First-principles data

| Crystal | Symmetry | Case | Theory | Remark | Result | measured |
|---|---|---|---|---|---|---|
| trigonal SnP | #164 | - | revTPSS | doubtful: it includes the strain energy of another functional's geometry | ΔH_f 0.0 eV atom⁻¹ | - |
| MoSe2 | - | 2D sheet, 2L, θ = 180°, Se atop Se | PBEsol | - | ionization energy 5.3 eV | - |
| zinc-blende GaP | F-43m | - | PBE | - | V/N 21 A^3/atom | volume = 20.24 Å³/atom (diffraction) |
| Li2Mg2BiAs | P4mm | 1 + 1 superlattice | PBEsol | - | V/N 20 A^3/atom | - |
| Ga2PAs | Cm | - | PBEsol | - | m_e* 0.16 mₑ | - |
| Li2VSeS | Cmm2 | 2 + 2 superlattice | PBEsol | - | ρ_calc 3.200 g cm⁻³; mean nearest-neighbour (NN) spacing 2.414 angstrom; a-axis length 7.829 angstrom; b 8.251 angstrom; cell parameter along the c axis 11.30 angstrom; mean Se–neighbor distance (6 nearest neighbors) 2.501 angstrom | - |
| monoclinic TaAsP | #13 | superlattice with 2/2 periodicity | PET-OMAD-S (machine-learned potential) | - | Hill shear modulus 91.26 GPa; VRH Young's modulus 227.1 GPa | - |
| WVN2 | Pmma | - | PBE | - | density of states N(E) averaged over approximately E_F ± 0.4 eV 0.483 states/eV per atom | - |
| cubic SrH2 | #225 | - | r2SCAN+D3(BJ) | - | Hill shear modulus 26.95 GPa; VRH Young's modulus 65.40 GPa; elastic constant C11 75.13 GPa; elastic constant C12 19.49 GPa; elastic constant C44 26.38 GPa; Poisson's ratio (Voigt–Reuss–Hill average) 0.213 | - |
| NbSe2 | - | 2D sheet, bilayer, 180° twist, Se on top of Nb | PBE | - | density of states N(E) averaged over approximately E_F ± 0.2 eV 0.887 states/eV per atom | - |
| NiBr2 | - | 2D sheet, 2L, θ = 180°, Br atop Br | PBE | - | ionization energy 5.9 eV | - |
| MnP-type PdGe | #62 | - | optB88-vdW | - | V/N 17 A^3/atom | volume = 15.75 Å³/atom (diffraction) |
| GeSb2Te4 | - | 2D sheet, bilayer, parallel stacking, Te over Sb | rev-vdW-DF2 | - | computed band-gap energy 0.0 eV | - |
| tetragonal Sn2SiGeC4 | #115 | superlattice with 2/2 periodicity | PBEsol | - | V/N 13 A^3/atom | - |
| ZrTiTa2Si3Ge | Pm | 1 + 1 superlattice | optB88-vdW | doubtful: it includes the strain energy of another functional's geometry | ΔH_f -0.3 eV atom⁻¹ | - |
| GaTe | - | 2D sheet | PBE+D3(BJ) | - | ionization energy 5.3 eV | - |
| orthorhombic Sn2ZrHfO8 | #21 | - | HSEsol | - | computed band-gap energy 4.8 eV | - |
| monoclinic SnHfO4 | #14 | - | SevenNet-l3i5+D3(BJ) (machine-learned potential) | - | V/N 13 A^3/atom | - |
| tetragonal ThSiTe | #139 | - | HSE06 | - | computed band-gap energy 0.0 eV | - |
| orthorhombic BiPd2Co2SbAs2 | #25 | superlattice with 2/2 periodicity | WC | - | computed band-gap energy 0.0 eV | - |
| cubic WNb | #221 | superlattice with 1/1 periodicity | r2SCAN+D3(BJ)-ATM | - | V/N 17 A^3/atom | - |
| trigonal Mg3S2Se | #164 | - | PBE | - | V/N 19 A^3/atom | - |
| monoclinic PtPdGeSi | #4 | superlattice with 2/2 periodicity | MACE-MPA-0 (machine-learned potential) | - | bulk modulus B 144 GPa | - |
| CoTe2 | - | 2D sheet, bilayer, parallel stacking, Te over Co | rev-vdW-DF2 | - | electron work function 5.1 eV | - |
| cubic perovskite LaScO3 | Pm-3m | - | r2SCAN | - | ρ_calc 5.803 g cm⁻³; mean nearest-neighbour (NN) spacing 2.192 angstrom; a-axis length 4.048 angstrom; mean Sc–neighbor distance (6 nearest neighbors) 2.024 angstrom | LaScO3 (perovskite, Pnma): density = 5.786 g/cm³ (from unit-cell volume) |
| rhombohedral NbTaAg2O6 | #148 | superlattice with 1/1 periodicity | MACE-MPA-0 (machine-learned potential) | - | V/N 13 A^3/atom | - |
| monoclinic Ga3Al3P4As2 | #8 | superlattice with 1/1 periodicity | PBEsol+D3(BJ) | doubtful: it includes the strain energy of another functional's geometry | ΔH_f -0.4 eV atom⁻¹ | - |
| tetragonal SnHfGeSiO8 | #82 | superlattice with 1/1 periodicity | MACE-MPA-0 (machine-learned potential) | - | elastic constant C44 38.49 GPa; highest Gamma-point phonon wavenumber of the calculated cell 825.1 1/cm; Poisson's ratio (Voigt–Reuss–Hill average) 0.359; longitudinal acoustic velocity (polycrystalline average) 6.305 km/s; transverse elastic wave velocity in the polycrystal 2.957 km/s; θ_D^el 454.6 K | - |
| monoclinic PdBrCl | #13 | superlattice with 2/2 periodicity | rev-vdW-DF2 | - | m_e* 0.68 mₑ | - |
| BiSbTe3 | - | sheet, two layers, turned 180°, Te over a deeper Te | PBE+D3(BJ) | - | ionization energy 4.8 eV | - |
| cubic Mo | #229 | - | r2SCAN | - | density of states N(E) averaged over approximately E_F ± 0.4 eV 0.578 states/eV per atom | - |
| NiSi2 | Fm-3m | - | PBE | - | V/N 13 A^3/atom | volume = 13.17 Å³/atom (diffraction) |